First-principles data

We ran PBEsol on LiAgPb2I6 (space group R3) (at 8 GPa) and found that its average volume per atom is 29.0 A^3/atom.
We ran r2SCAN+rVV10 on Au2CrO2 (space group P-3m1) and found that its near-EF spin polarization is 85.73 % and its highest spin moment of any atom is 2.403 μB.
When InScO3 (space group No. 161) is calculated with HSE06, the computed minimum direct band gap is 4.453 eV.
We ran HSE06 on TaTiW (space group No. 74) (on the lattice of ZrTiW) and found that its density of states within about 0.2 eV of the Fermi energy is 0.754 states/eV per atom.
When NaHgBiBr3Cl3 (space group No. 1) is calculated with LDA, the CBM effective mass is 1.44 m_e.
We ran r2SCAN on Na2SnCl5F (space group Cm) (remark: doubtful) and found that its hole effective mass (harmonic mean over directions) is 4.410 m_e.
When YSc2In3S6 (space group No. 12) is calculated with r2SCAN+rVV10 (remark: doubtful), the CBM effective mass is 0.94 m_e.
When Ca4O4BrCl3 (space group Cm) is calculated with rVV10, the ΔHf is -2.37 eV/atom.
When TiNi4Ga (space group No. 65) is calculated with HSEsol, the density of states within about 0.2 eV of the Fermi energy is 0.539 states/eV per atom.
When ZnRuGa (space group No. 47) is calculated with LDA, the wavenumber of the lowest-lying optical phonon at the Brillouin zone centre (negative if imaginary) is 112.3 1/cm.
When GaAlN2 (space group No. 160) (+3.6% biaxial strain in the (0001) plane) is calculated with r2SCAN, the computed minimum direct band gap is 2.621 eV.
When MoW2N6 (space group C222) (at 1 GPa) is calculated with r2SCAN+D3(BJ) (remark: doubtful), the average high-frequency dielectric constant is 10.03 and the orientationally averaged refractive index in the long-wavelength limit is 3.167.
When H (space group No. 194) (at 2 GPa) is calculated with r2SCAN+D3(BJ) (remark: without LO-TO splitting), the highest-frequency Γ mode without LO–TO splitting is 4464 1/cm.
We ran HSE06 on Ba2CuO4 (space group No. 139) (on the lattice of Ba2AgO4) and found that its density of states within about 0.2 eV of the Fermi energy is 0.154 states/eV per atom.
When Mg3Cu6AlGa2 (space group No. 12) is calculated with LDA, the average volume per atom is 13.3 A^3/atom.
In experiments on MgZnO2 (alloy, P63mc), the band gap is 4.5 eV (film). We ran HSE06 on MgZnO2 (space group No. 160) (at 2 GPa) and found that its computed minimum direct band gap is 3.302 eV.
We ran PET-OMAD-S (machine-learned potential) on Lu5C (space group No. 166) (on the lattice of Sc5C) and found that its wavenumber of the lowest-lying optical phonon at the Brillouin zone centre (negative if imaginary) is 26.86 1/cm.
When YAu2Al (space group No. 225) is calculated with r2SCAN, the density of states within about 0.2 eV of the Fermi energy is 0.405 states/eV per atom.
When Heusler FeCo2Ge (+1.2% uniaxial strain along [110]) is calculated with LDA, the density of states within about 0.2 eV of the Fermi energy is 1.408 states/eV per atom, the average vF is 1.912 10⁵ m/s, the near-EF spin polarization is -69.04 %, the highest spin moment of any atom is 2.542 μB, the ΔE vs. the undeformed cell is 0.023 meV/atom and the stress along the uniaxial loading direction (positive for tension) is 0.855 GPa.
When Sc2TiN3 (space group I4/mmm) is calculated with rVV10 (remark: doubtful: it includes the strain energy of another functional's geometry), the ΔHf is -1.94 eV/atom.
When TiBr3 (space group R-3) is calculated with rVV10, the density of states within about 0.4 eV of the Fermi energy is 0.727 states/eV per atom, the near-EF spin polarization is 95.37 %, the largest normal-mode wavenumber at the simulation cell's Brillouin-zone center is 281.4 1/cm and the highest spin moment of any atom is 0.875 μB.
When HfNb2N (space group No. 129) (+3% biaxial strain in the (001) plane) is calculated with r2SCAN+SOC (remark: doubtful: the average over energy may be far from the value at the Fermi level itself, and can even change the other way), the density of states within about 0.2 eV of the Fermi energy is 0.624 states/eV per atom.
When Sr2Hf3O8 (space group No. 12) (at 4.5 GPa) is calculated with evGW@r2SCAN, the computed minimum direct band gap is 7.361 eV.
When Ba2TaNbO6 (space group No. 225) is calculated with TPSS (remark: doubtful: it includes the strain energy of another functional's geometry), the ΔHf is -2.90 eV/atom.